We ran HSE06 on Cl1 Cs1 O24 Se8 V4 (I4, tetragonal) and found that its theoretical minimum direct band gap is 3.33 eV. When SrSnTe₂ (strontium tin telluride) (R-3m, rhombohedral) is calculated with HSE06, the theoretical minimum direct band gap is 1.66 eV, the theoretical band gap with SOC is 1.48 eV and the theoretical direct gap Eg,dir with spin-orbit coupling included is 1.48 eV. When C₆H₁₀NO₅P (P-1, triclinic) is calculated with HSE06, the theoretical minimum direct band gap is 4.95 eV and the theoretical band gap with SOC is 4.85 eV. When CaMgSe₂ (calcium magnesium selenide) (R3m, rhombohedral) is calculated with HSE06, the theoretical minimum direct band gap is 3.37 eV and the theoretical band gap with SOC is 3.00 eV. We ran HSE06 on La3MgTi4O12 (P1) and found that its theoretical minimum direct band gap is 1.63 eV. We ran HSE06 on B1 C1 Na1 (P-6m2, hexagonal) and found that its theoretical minimum direct band gap is 1.80 eV and its theoretical band gap with SOC is 0.92 eV. We ran HSE06 on Na₂CeAg₂S₄ (sodium cerium silver sulfide) (C2/m, monoclinic) and found that its theoretical minimum direct band gap is 1.82 eV, its theoretical band gap with SOC is 1.44 eV and its theoretical direct gap Eg,dir with spin-orbit coupling included is 1.70 eV. When K₂UNp₂S₆ (potassium uranium neptunium sulfide) (C2/m, monoclinic) is calculated with HSE06, the theoretical minimum direct band gap is 2.16 eV. When K₃La₂CeO₆ (potassium lanthanum cerium oxide) (C2/m, monoclinic) is calculated with HSE06, the theoretical minimum direct band gap is 2.73 eV. We ran HSE06 on Fr₂BeH₄ (francium beryllium hydride) (Pnma, orthorhombic) and found that its theoretical minimum direct band gap is 5.10 eV, its theoretical band gap with SOC is 5.01 eV and its theoretical direct gap Eg,dir with spin-orbit coupling included is 5.05 eV. When Ac2 As1 H3 (C2/m, monoclinic) is calculated with HSE06, the theoretical minimum direct band gap is 1.91 eV, the theoretical band gap with SOC is 1.73 eV and the theoretical direct gap Eg,dir with spin-orbit coupling included is 1.88 eV. We ran HSE06 on Sr2Hf3S8 (C2/m) and found that its theoretical minimum direct band gap is 2.69 eV, its theoretical band gap with SOC is 2.57 eV and its theoretical direct gap Eg,dir with spin-orbit coupling included is 2.65 eV. We ran HSE06 on Ca3Co2Si4O14 (Cm) and found that its theoretical minimum direct band gap is 3.38 eV. We ran HSE06 on Li₂SrIrF₈ (lithium strontium iridium fluoride) (P-1, triclinic) and found that its theoretical minimum direct band gap is 2.53 eV. We ran HSE06 on Ag2Cu3F8 (C2/m) and found that its theoretical minimum direct band gap is 3.67 eV. We ran HSE06 on calcium orthoborate (Pnnm, orthorhombic) and found that its theoretical minimum direct band gap is 6.20 eV and its theoretical band gap with SOC is 6.20 eV. We ran HSE06 on BaAg₂Te₂ (barium silver telluride) (Pnma, orthorhombic) and found that its theoretical minimum direct band gap is 1.47 eV, its theoretical band gap with SOC is 1.31 eV and its theoretical direct gap Eg,dir with spin-orbit coupling included is 1.31 eV. We ran HSE06 on copper selenophosphate (I-42m, tetragonal) and found that its theoretical minimum direct band gap is 1.01 eV, its theoretical band gap with SOC is 0.88 eV and its theoretical direct gap Eg,dir with spin-orbit coupling included is 0.93 eV. In the lab, Cu3PSe4 (Pmn21) shows a band gap of 1.35 eV (optical band gap). When BaYAgO₃ (barium yttrium silver oxide) (P2₁/m, monoclinic) is calculated with HSE06, the theoretical minimum direct band gap is 3.76 eV and the theoretical band gap with SOC is 3.45 eV. We ran r2SCAN on Ba1 O6 P2 Rb2 (C2/m, monoclinic) and found that its theoretical minimum direct band gap is 5.54 eV. When ScTi₂Se₄ (scandium titanium selenide) (C2/m, monoclinic) is calculated with HSE06, the theoretical minimum direct band gap is 0.88 eV. When Nb2Co2AlBi (I-42d) is calculated with r2SCAN, the theoretical minimum direct band gap is 1.04 eV and the theoretical band gap with SOC is 0.98 eV. We ran HSE06 on LiHg2GaS4 (I-42m) and found that its theoretical minimum direct band gap is 1.98 eV, its theoretical band gap with SOC is 1.96 eV and its theoretical direct gap Eg,dir with spin-orbit coupling included is 1.96 eV. When RaEu2F8 (C2/m) is calculated with r2SCAN, the theoretical minimum direct band gap is 1.02 eV and the theoretical band gap with SOC is 0.90 eV.